formula  space group  system  experiment  functional  remark  result
monoclinic Nb9Ta2  C2/m, No. 12  neutral vacancy on the Nb sublattice (V_Nb) (site 4 of 5), 33-atom cell, Nb-rich  -  rev-vdW-DF2  doubtful: it includes the strain energy of another functional's geometry  defect formation energy 3.01 eV
tetragonal Al2CuPt2Ru  P-4m2, No. 115  -  -  vdW-DF2  -  density of states within about 0.4 eV of the Fermi level 0.713 states/eV per atom
trigonal Zr2O  P-31m, No. 162  neutral H interstitial (H_i), 27-atom cell  -  DFT (PBEsol)  -  density of states within about 0.4 eV of the Fermi level 0.439 states/eV per atom
tetragonal Ti3Se2  I4/mmm, No. 139  substitutional Cl on the Se site (Cl_Se), 1 in 10  -  HISS  -  density of states within about 0.4 eV of the Fermi level 0.327 states/eV per atom
monoclinic SnRuLa  C2/m, No. 12  neutral vacancy on the La sublattice (V_La), 36-atom cell  -  HSE06 hybrid DFT  -  density of states within about 0.4 eV of the Fermi level 0.429 states/eV per atom
D019 WIr3  P63/mmc  (10-10) surface, 19.0 Å film  -  DFT-LDA  doubtful  density of states within about 0.2 eV of the Fermi level 0.669 states/eV per atom
orthorhombic PdK2Te2(100)  Immm, No. 71  8.0 Å film  -  HISS  -  calculated band gap 0.00 eV
orthorhombic AlZnLa(100)  Imm2, No. 44  6.9 Å film  -  HSE06 hybrid DFT  -  calculated band gap 0.00 eV
tetragonal Mn2BaGe2  I4/mmm, No. 139  substitutional K on the Ba site (K_Ba), 1 in 5  -  MACE-MPA-0 (machine-learned potential)  -  substitution energy 1.47 eV
orthorhombic RbH3O2  Cmc21, No. 36  substitutional Na on the Rb site (Na_Rb), 1 in 6  -  GW (G0W0 from HSE06)  -  calculated widest gap near the Fermi level 7.350 eV; calculated gap between filled and empty levels 7.350 eV
rhombohedral Pd6Ba2GeAs  R-3m, No. 166  -  -  HSE06 hybrid DFT  -  density of states within about 0.4 eV of the Fermi level 0.305 states/eV per atom
AgCu5Zn4  P4/mmm  Mg substituting for Ag, 1 in 4  -  AM05  -  density of states within about 0.4 eV of the Fermi level 0.245 states/eV per atom
Al5Ni2PtCo2  -  slab cut parallel to the (101) plane, about 8 Å thick (on the ordered crystal's own axes)  -  r2SCAN meta-GGA  -  net moment 0.18 μB/atom
tetragonal Zn3LaSi  I4mm, No. 107  -  -  DFT (PBEsol)  -  density of states within about 0.4 eV of the Fermi level 0.298 states/eV per atom
Y4HfN5  I4/m  (110) surface, 21.3 Å film  -  r2SCAN meta-GGA  -  work function 1.83 eV
AsS2  P21  Ga substituting for S (site 3 of 8), 1 in 16  -  r²SCAN+rVV10  -  lattice constant a 7.114 Å; lattice constant b 10.11 Å; lattice constant c 8.085 Å; mean distance from the doped site to its nearest neighbour 2.285 Å; change in volume per atom 1.289 %
triclinic Nb2Cu3O8(001)  P-1, No. 2  17.3 Å film  -  DFT (PBEsol)  not the ground state  surface energy 0.92 J/m2
orthorhombic Ga2In5P2As5  Imm2, No. 44  neutral vacancy on the Ga sublattice (V_Ga), 28-atom cell  -  HSE06 hybrid DFT  -  calculated widest gap near the Fermi level 0.281 eV; calculated gap between filled and empty levels 0.000 eV
cubic HgEu(110)  Pm-3m, No. 221  5.4 Å film  -  DFT (PBEsol)  -  net moment 3.62 μB/atom
rhombohedral V3HfC4  R-3m, No. 166  -  -  HSE06 hybrid DFT  -  density of states within about 0.2 eV of the Fermi level 0.365 states/eV per atom
tetragonal MoTi2Sb(110)  P4/mmm, No. 123  9.6 Å film  -  r2SCAN meta-GGA  -  density of states within about 0.2 eV of the Fermi level 0.830 states/eV per atom
Mg3Ge2  P4/mbm  -  -  PET-OMAD-S (machine-learned potential)  -  shear modulus (Hill average) 22.64 GPa; Young's modulus (Hill average) 59.44 GPa; elastic constant C11 87.16 GPa; elastic constant C12 46.59 GPa; elastic constant C13 32.93 GPa; elastic constant C33 79.38 GPa
trigonal Te(0001)  P3121, No. 152  11.9 Å film  bulk Te (P3121): band gap 0.33 eV  HSEsol  -  calculated smallest direct gap 0.750 eV
Sc2ZrNiCu2Al3  Amm2  -  -  r2SCAN meta-GGA  -  bulk modulus 118 GPa
monoclinic Hg5CrO6  C2/c, No. 15  neutral vacancy on the Hg sublattice (V_Hg) (site 2 of 3), 24-atom cell  -  r2SCAN meta-GGA  doubtful: the result may have an error that comes from the set-up or the analysis  mean outward shift of the defect site's first shell of neighbours 0.332 Å
trigonal ZnAg7Au3  P3, No. 143  substitutional Cu on the Au site (Cu_Au), 1 in 9  -  HSE06 hybrid DFT  doubtful: it includes the strain energy of another functional's geometry  substitution energy 0.34 eV
tetragonal Hg5Se2Te3  I-4m2, No. 119  -  -  r2SCAN meta-GGA  -  volume 33.2 Å³/atom
tetragonal W3VTa2(110)  P4/mmm, No. 123  8.9 Å film  -  HSE12s  doubtful: it includes the strain energy of another functional's geometry  surface energy 3.21 J/m2
ZrBrCl  -  two-dimensional structure  -  SCAN+rVV10  doubtful  electron affinity 3.03 eV
MoWTe4  Pmn21  -  -  PET-MAD-S 1.6 (machine-learned potential)  doubtful: it includes the strain energy of another functional's geometry  energy of formation -0.20 eV/atom
BiSb3Se6  P21/m  -  -  HSE06 hybrid DFT  -  calculated smallest direct gap 1.080 eV
cubic NbLi3O4  I-43m, No. 217  substitutional Ni on the Li site (Ni_Li), 1 in 12  -  DFT (PBEsol)  -  substitution energy 4.01 eV